Benchmark for Cs2In2(Te4O10)(TeO3)2 (P-1)

### Volume
| source | value | notes |
|---|---|---|
| PBE0 | 18.87 Å³/atom | calculated |
| r2SCAN+D4 | 18.02 Å³/atom | calculated |
| BEEF-vdW | 19.5 Å³/atom | calculated |
| r2SCANh | 18.35 Å³/atom | calculated |
| LDA | 16.98 Å³/atom | calculated |
| HSE06+D3 | 17.58 Å³/atom | calculated |
| MS2 | 18.45 Å³/atom | calculated |
| HSE | 18.91 Å³/atom | calculated |
| rVV10 | 18.33 Å³/atom | calculated |
| GGA-PBE | 19.35 Å³/atom | calculated |
| r²SCAN | 18.42 Å³/atom | calculated |
| r2SCAN+D3 | 17.95 Å³/atom | calculated |
| optB88-vdW | 18.13 Å³/atom | calculated |
| GGA-PBEsol | 17.98 Å³/atom | calculated |
| measured | 17.95 Å³/atom | 298 K, diffraction |